Simulation summary

NiAs-type MgSe [P63/mmc]; HSE06; computed band gap E_g: 3.3 eV; vs observed: MgSe (zinc blende, F-43m): band gap = 4.05 eV (300 K)
LaCN2Br [P21/m]; PET-OMat-S (machine-learned potential); average volume per atom: 17 A^3/atom
ordered Mg0.25Cd0.75Te [P-4m2]; HSEsol; computed direct band gap: 1.765 eV
ScIn3S6 [R3]; r2SCAN (remark: doubtful: two programs disagree under PBEsol); conduction-band effective mass: 0.49 m₀
MgO6Sc2Si [R-3]; PBEsol; mean long-wavelength refractive index: 2.064; birefringence (n_e − n_o): -0.091
silica (SiO2) [P21/c], ε_biax = -1.5% in the (100) plane; HSE06; computed direct band gap: 7.488 eV; vs observed: unstrained SiO2 (P42/mnm): optical gap = 8.75 eV (single crystal, 290 K, optical absorption threshold)
Rh3PtGa2 [P-3m1], on the lattice of Rh3NiGa2; PET-OMat-S (machine-learned potential) (remark: without LO-TO splitting); highest phonon wavenumber at q = 0 (without LO–TO splitting): 252 cm-1
MgSSe2Zn2 [Cm]; PBEsol; formation energy: -0.9 eV per atom